Simulation summary

formula; space group; system; lab value; functional; remark; result
β-cristobalite silica; I-42d, tetragonal; -; SiO2 (amorphous): Debye temperature 499.3 K (298 K, from elastic constants, resonance); PET-OMAD-S (machine-learned potential); -; elastic Debye temperature 479.2 K
ScInN2; P3m1, trigonal; (0001) biaxial strain, ε = -3%; -; PBEsol; -; volume 14.4 Å³/atom
Sr3PbSe4; Pm-3m; -; -; PBEsol; -; bulk modulus 47 GPa
B2AsBi; P-4m2, tetragonal; -; -; PBE+D3(BJ); -; volume 16.9 Å³/atom
Li2AuIn; F-43m, cubic; -; -; PBEsol; -; "density of states within about 0.2 eV of the Fermi level 0.302 states/eV per atom; mean Fermi velocity 10.65 10⁵ m/s; shear modulus (Hill average) 22.28 GPa; Young's modulus (Hill average) 59.88 GPa; elastic constant C11 74.00 GPa; elastic constant C12 58.89 GPa"
YGa2; P6/mmm, hexagonal; external pressure of 1 GPa; YGa2 (P6/mmm) at ambient pressure: volume 21.10 Å³/atom (diffraction); PBE; -; volume 21.0 Å³/atom
TiPt2; Cmmm, orthorhombic; -; -; PBEsol; -; "spin polarisation near the Fermi level 21.03 %; shear modulus (Hill average) 106.2 GPa; Young's modulus (Hill average) 278.2 GPa; Poisson's ratio (Hill average) 0.310; longitudinal speed of sound in a polycrystal 4.869 km/s; transverse speed of sound in a polycrystal 2.554 km/s"
IrPtSi2; P4/mmm, tetragonal; -; -; PBEsol; -; volume 13.6 Å³/atom
cristobalite-type boron arsenate; -; -; -; HSE06+D3(BJ); -; computed band gap 6.39 eV
Ti2RuMo; P4/mmm, tetragonal; -; -; PBEsol; -; "density of states within about 0.2 eV of the Fermi level 0.734 states/eV per atom; mean Fermi velocity 5.258 10⁵ m/s; shear modulus (Hill average) 82.11 GPa; Young's modulus (Hill average) 217.9 GPa; elastic constant C11 340.9 GPa; elastic constant C12 158.1 GPa"
rock-salt ZnTe; Fm-3m; -; ZnTe (zincblende, F-43m): formation enthalpy -119.2 kJ/mol (298 K); PBEsol; -; formation energy -0.16 eV/atom
layered LiRhO2; R-3m, rhombohedral; -; -; PBEsol; -; lowest optical phonon at the zone centre (negative if imaginary) 145.7 cm⁻¹
lithium oxide (Li2O); Fm-3m, cubic; external pressure of 10 GPa; -; GLLB-SC; -; mean electron effective mass 0.56 m_e
wurtzite SiGe; P63mc; -1.6% biaxial strain in the (0001) plane; Si0.5Ge0.5 (alloy, amorphous): optical gap 1.45 eV (film, hydrogenated a-Si,Ge:H, about 50 at.% Ge, glow discharge, Tauc plot); PBE; -; computed band gap 0.44 eV
sodium hydrogen difluoride (NaHF2); I4/mcm, tetragonal; -; -; PBEsol; -; lowest optical phonon at the zone centre (negative if imaginary) 98.16 cm⁻¹
RuIrPtCu; P3m1, trigonal; -; -; PBEsol; -; "lowest optical phonon at the zone centre (negative if imaginary) 60.57 cm⁻¹; resistivity from phonons at 300 K (in the basal plane) 12.21 μΩ cm; resistivity from phonons at 300 K (along c) 22.47 μΩ cm; electron-phonon coupling constant λ 0.455; electrons' mean free path at 300 K 4.800 nm"
L12 LaPd3; Pm-3m; -3.6% biaxial strain in the (001) plane, other dimensions held; -; PBEsol; without LO-TO splitting; highest zone-center phonon frequency 193 cm-1
GaAlN2; P4/mmm; +1.5% uniaxial strain along [110]; -; PBEsol; -; volume 8.9 Å³/atom
GeSi3; P-4m2; -2.4% biaxial strain in the (001) plane, other dimensions held; -; PBEsol; -; "energy relative to the unstrained cell 16.31 meV/atom; mean in-plane stress, positive in tension -5.542 GPa"
Cu3AlRh2O6; C2/m, monoclinic; -; -; LDA; -; mean electron effective mass 0.87 m_e
MgZnSe2; P3m1, trigonal; -; -; PBEsol; -; "elastic constant C13 37.20 GPa; elastic constant C33 95.70 GPa; elastic constant C44 15.45 GPa; Poisson's ratio (Hill average) 0.344; longitudinal speed of sound in a polycrystal 4.362 km/s; transverse speed of sound in a polycrystal 2.125 km/s"
fluorite-type lutetium dihydride; -; (001) biaxial strain, ε = +0.75%; unstrained LuH2 (Fm-3m): volume 10.62 Å³/atom (diffraction); PBEsol; -; volume 10.2 Å³/atom
B2NP; P-4m2; -; -; PET-MAD-S 1.6 (machine-learned potential); -; volume 8.8 Å³/atom
gallium phosphide (GaP); -; external pressure of 2 GPa; "GaP (F-43m) at ambient pressure: C44 70.33 GPa (single crystal, 300 K), Poisson's ratio 0.31 (single crystal), longitudinal speed of sound 6.32 km/s (298 K), transverse speed of sound 3.75 km/s; GaP (sphalerite, F-43m) at ambient pressure: Debye temperature 446 K"; PBEsol; -; "elastic constant C44 68.36 GPa; Poisson's ratio (Hill average) 0.259; longitudinal speed of sound in a polycrystal 6.226 km/s; transverse speed of sound in a polycrystal 3.549 km/s; elastic Debye temperature 435.0 K"